Calculated properties

Cs2MgSn3Se8 (space group P212121, orthorhombic)
functional: HSEsol
average volume per atom: 34 Å^3/atom
measured: volume = 33.29 Å³/atom (293 K, diffraction)

B1 NaI
functional: PBE
E_form: -1.3 eV per atom
measured: formation enthalpy = -288 kJ/mol (298 K)

cubic Sc2O3 (space group Ia-3)
functional: PBE+D3
elastic modulus C33: 273 GPa
elastic modulus C44: 86.9 GPa
elastic modulus C66: 86.9 GPa

Sr2CuO2Br2 (space group I4/mmm)
functional: revPBE+D3
Cu spin moment: 0.00 μB